Calculated properties

## CuSbTe2 (C2/m)
r2SCAN+rVV10 results
energy above competing phases: 24 meV/atom

## KMnHTe (P3m1)
r2SCAN+rVV10 results
largest atomic moment: 3.43 μB
magnetisation: 0.00 T
lead of parallel spins over the best other order: -70 meV per magnetic atom

## AlCo3FeSi (P3m1, No. 156)
r²SCAN results
largest atomic moment: 2.98 μB
magnetisation: 1.06 T
size of the spin polarisation at Fermi level: 100 %
lead of parallel spins over the best other order: 84 meV per magnetic atom

## Be3NiTa2 (R-3m, No. 166), (01-15) face
r²SCAN results
work function: 4.32 eV

## Al2BaSb4 (C2/m, No. 12), (100) face
r2SCAN+rVV10 results
surface energy: 0.35 J/m2

## Mo2GaO6 (Pc, No. 7)
r2SCAN+U results
shear modulus: 106 GPa
Young's modulus: 277 GPa

## K8CsBr (I4/mmm, No. 139)
optB86b-vdW results
density: 1.32 g/cm³
energy above competing phases: 30 meV/atom
states at Fermi level: 0.69 per eV per atom

## SnHgAgBa4Sb (P4/mmm, No. 123)
r2SCAN+rVV10 results
formation energy: -0.81 eV/atom

## SnRhHfLi (F-43m, No. 216)
r2SCAN+rVV10 results
net magnetic moment: 0.00 μB/atom

## AgSbTe (C2/m)
r2SCAN, intrinsic part, bands filled at 300 K results
spin Hall conductivity in r2SCAN with the spin along its own flow: 110 ħ/e S/cm
spin Hall conductivity in r2SCAN: 180 ħ/e S/cm

## ordered K0.5Na0.5AuO2 (C2/m, No. 12), temperature: 300
HSE results
lattice thermal conductivity in its best direction at 300 K by the Boltzmann equation in HSE06: 23.70 W/(m K)
mean lattice thermal conductivity with one isotope of each element at 300 K by the Boltzmann equation in HSE06: 9.19 W/(m K)
share of the heat-carrying phonons' scattering that is by four-phonon collisions at 300 K by the Boltzmann equation in HSE06: 17.4 %
free path beyond which half of the heat is carried at 300 K by the Boltzmann equation in HSE06: 22.2 nm
lattice thermal conductivity along a at 300 K by the Boltzmann equation in HSE06: 1.44 W/(m K)
lattice thermal conductivity along b at 300 K by the Boltzmann equation in HSE06: 23.70 W/(m K)

## Ti2GeSi3 (C2)
r²SCAN results
shear modulus: 115 GPa
Young's modulus: 271 GPa

## HgAg2SiO4 (Fmm2, No. 42)
r²SCAN results
density: 7.34 g/cm³
energy above competing phases: 81 meV/atom
cohesive energy: 4.00 eV/atom

## AlPt5Te2 (I4/mmm, No. 139), spin-orbit: if heavy
the bands' velocities (r2SCAN, with PBEsol's spin-orbit correction) results
plasma energy in r2SCAN, with any correction for spin-orbit coupling: 2.46 eV

## Ni2WTe2 (Pnma)
r²SCAN results
shear modulus: 20 GPa
Young's modulus: 50 GPa

## PdSe2 (C2/c)
r²SCAN results
shear modulus: 31 GPa
Young's modulus: 79 GPa

## Sn3HgSbAs (P2_1/m, No. 11)
r2SCAN+rVV10 results
shear modulus: 20 GPa
Young's modulus: 52 GPa

## Ti6AlMgN8 (Fm-3m, No. 225), wavelength: 633, thickness: 10
GGA-PBEsol results
least plasma energy over polarisations: 5.75 eV
ratio of the second-greatest to the greatest of the three principal plasma energies: 1
reflectance at 633 nm: 30 %
plasmonic quality −ε1/ε2 at 633 nm: 0.27
lightness L*: 52
redness a*: 16

## YTlO3 (Ibca, No. 73)
r2SCAN, of the electrons alone, at long wavelengths results
birefringence: 0.021
refractive index: 2.237

## MnNiBiTlO6 (Pc, No. 7)
r2SCAN+U results
computed least direct gap: 1.29 eV

## CsB2PO6 (Pna2_1, No. 33), no spin
r²SCAN results
computed band gap: 5.66 eV

## Pb2SnAs2 (R-3m)
optB86b-vdW results
density: 8.16 g/cm³
energy above competing phases: 26 meV/atom
states at Fermi level: 0.29 per eV per atom

## Sn5Zn6Sb12 (I-43m, No. 217)
r²SCAN results
bulk modulus: 41 GPa

## CsYTe2 (R-3m), temperature: 900, bands: hse06, carriers: holes, doping: 19
r2SCAN's bands fitted to HSE06's (with spin-orbit coupling) results
band gap of the bands used, in HSE06 with spin-orbit coupling: 1.72 eV

## Al4GeO8 (P-4m2, No. 115), temperature: 300
HSE results
lattice thermal conductivity along c at 300 K by the Boltzmann equation in HSE06: 30.87 W/(m K)

## YCa3O4 (Pm-3m, No. 221), (310) face
r²SCAN results
surface energy: 0.95 J/m2

## SbSiTe3 (R-3, No. 148)
HSE results
computed least direct gap: 0.92 eV
observed: band gap = 0.6 eV (powder, optical absorption edge)

## AuCs2H2I (P4/mmm, No. 123), (310) face
r2SCAN+rVV10 results
surface energy: 0.29 J/m2

## Sr2Ir3O8 (C2/m), (111) surface
r²SCAN results
surface energy: 0.99 J/m2

## W2NbTi3C6 (C2/m, No. 12)
GGA-PBEsol results
bulk modulus: 318 GPa

## Y2Ni2O7 (Fd-3m)
r2SCAN+U results
net magnetic moment: 0.00 μB/atom

## CuGe2O5 (Pnma, No. 62)
HSE results
formation energy: -1.47 eV/atom